{"compound": "GeSi3C", "space_group": "No. 8", "system": "(001)-plane biaxial strain: +1%", "method": "DFT (PBE)", "electronic density of states near the Fermi level (within about 0.2 eV) [states/eV per atom]": 0.041}
{"compound": "CaPb2Bi2", "space_group": "No. 164", "method": "DFT-LDA", "electronic density of states near the Fermi level (within about 0.2 eV) [states/eV per atom]": 0.431}
{"compound": "Si3GePb2", "space_group": "F222", "method": "r2SCAN meta-GGA", "electronic density of states near the Fermi level (within about 0.2 eV) [states/eV per atom]": 0.445}
{"compound": "L11 PtCu", "space_group": "R-3m", "system": "+1% uniaxial strain along [0001]", "method": "DFT (PBE)", "electronic density of states near the Fermi level (within about 0.2 eV) [states/eV per atom]": 0.434, "mean carrier speed at the Fermi energy [10⁵ m/s]": 7.446, "E_strain [meV atom⁻¹]": 1.180, "uniaxial stress σ (positive in tension) [GPa]": 2.557}
{"compound": "CoCu", "space_group": "No. 25", "system": "(001)-plane biaxial strain: +0.75%", "method": "DFT (PBEsol)", "electronic density of states near the Fermi level (within about 0.2 eV) [states/eV per atom]": 1.090, "spin polarization near the Fermi level [%]": -68.40, "maximum local spin moment [Bohr magnetons]": 1.608, "E_strain [meV atom⁻¹]": 1.036, "mean in-plane stress (negative in compression) [GPa]": 2.552}
{"compound": "HfZrSiGe", "space_group": "No. 6", "system": "+2% equibiaxial strain in (001), other strain components zero", "method": "LAK", "electronic density of states near the Fermi level (within about 0.2 eV) [states/eV per atom]": 0.301}
{"compound": "Bh CoPt", "space_group": "P-6m2", "system": "on the lattice of CoAg", "method": "DFT (PBE)", "electronic density of states near the Fermi level (within about 0.2 eV) [states/eV per atom]": 1.041, "mean carrier speed at the Fermi energy [10⁵ m/s]": 3.803, "spin polarization near the Fermi level [%]": -64.28, "maximum local spin moment [Bohr magnetons]": 1.995, "experiment": "unstrained CoPt (P4/mmm): ordered moment 1.7 μB (powder, for Co, neutron diffraction)"}
{"compound": "YScGa2N4", "space_group": "No. 123", "method": "DFT (PBEsol)", "remark": "doubtful", "electronic density of states near the Fermi level (within about 0.2 eV) [states/eV per atom]": 0.061}
{"compound": "CoTi", "space_group": "P-3m1", "method": "DFT (PBE)", "electronic density of states near the Fermi level (within about 0.2 eV) [states/eV per atom]": 1.340, "spin polarization near the Fermi level [%]": -42.42, "maximum local spin moment [Bohr magnetons]": 1.835}
{"compound": "LiVNBr", "space_group": "No. 187", "system": "external pressure of 4 GPa", "method": "vdW-DF-cx", "electronic density of states near the Fermi level (within about 0.2 eV) [states/eV per atom]": 0.489, "spin polarization near the Fermi level [%]": -11.36, "maximum local spin moment [Bohr magnetons]": 0.676}
{"compound": "SnMoSe3Te", "space_group": "No. 156", "method": "r2SCAN meta-GGA", "electronic density of states near the Fermi level (within about 0.2 eV) [states/eV per atom]": 0.284}
{"compound": "ZrSSe", "space_group": "No. 164", "method": "DFT (PBE)", "remark": "doubtful", "electronic density of states near the Fermi level (within about 0.2 eV) [states/eV per atom]": 0.216}
{"compound": "InGaAsSb", "space_group": "No. 156", "method": "PBE+D3", "electronic density of states near the Fermi level (within about 0.2 eV) [states/eV per atom]": 0.119}
{"compound": "BaBiS2Br", "space_group": "No. 107", "method": "PBE+D3(BJ)", "electronic density of states near the Fermi level (within about 0.2 eV) [states/eV per atom]": 0.229, "elastic constant C11 [GPa]": 53.35, "elastic constant C12 [GPa]": 36.82, "elastic constant C13 [GPa]": 7.57, "elastic constant C33 [GPa]": 33.11, "elastic constant C44 [GPa]": -7.84}
{"compound": "rock-salt LaTe", "space_group": "Fm-3m", "system": "+1.5% biaxial strain in the (110) plane", "method": "r2SCAN meta-GGA", "electronic density of states near the Fermi level (within about 0.2 eV) [states/eV per atom]": 0.695, "mean carrier speed at the Fermi energy [10⁵ m/s]": 6.465, "E_strain [meV atom⁻¹]": 4.217, "mean in-plane stress (negative in compression) [GPa]": 1.291}
{"compound": "MnFePtCo5", "space_group": "No. 47", "system": "uniaxial strain ∥ [001]: -3.6%", "method": "DFT (PBEsol)", "remark": "doubtful", "electronic density of states near the Fermi level (within about 0.2 eV) [states/eV per atom]": 1.537, "spin polarization near the Fermi level [%]": 3.45, "E_strain [meV atom⁻¹]": 14.63}